Simulation summary

Crystal & Symmetry & System & Theory & Remark & Result & experiment \\
\hline
Cr2GaC & P63/mmc & - & r2SCAN+rVV10 & - & B_0 147 GPa & bulk modulus 188 GPa (powder, synchrotron XRD in a diamond anvil cell to 50 GPa) \\
cubic BaZrO3 & Pm-3m & on the r2SCAN structure & AFQMC & - & cohesive energy 6.89 eV atom⁻¹ & - \\
Ta₄AlC₃ MAX phase & - & - & vdW-DF3-opt2 & - & single-crystal elastic constant C33 423 GPa; single-crystal elastic constant C44 145 GPa; single-crystal elastic constant C66 164 GPa & - \\
delta-AlO(OH) & Pmn2₁, no. 31 & - & DFT (PBEsol) & - & E_form -2.37 eV atom⁻¹ & AlO(OH) (boehmite, Cmcm): formation enthalpy -1000 kJ/mol (298 K) \\
beta-K₃AlF₆ & I4/m, no. 87 & - & hybrid DFT (HSE06) & - & average volume per atom 15.5 Å³ per atom & - \\
zinc-blende CuCl & F-43m, no. 216 & - & B3LYP & - & calculated E_gap 2.57 eV & band gap 3.4 eV \\
monoclinic SbTeI & C2/m, no. 12 & - & BLYP & it relaxed far from the starting structure & E_form -0.23 eV atom⁻¹ & formation enthalpy -55.9 kJ/mol (at 298 K, by electromotive force measurements) \\
cubic CeSn₃ & Pm-3m, no. 221 & - & r2SCAN+D3 & in its own antiferromagnetic order & magnetic moment per atom 0.00 Bohr magnetons per atom & - \\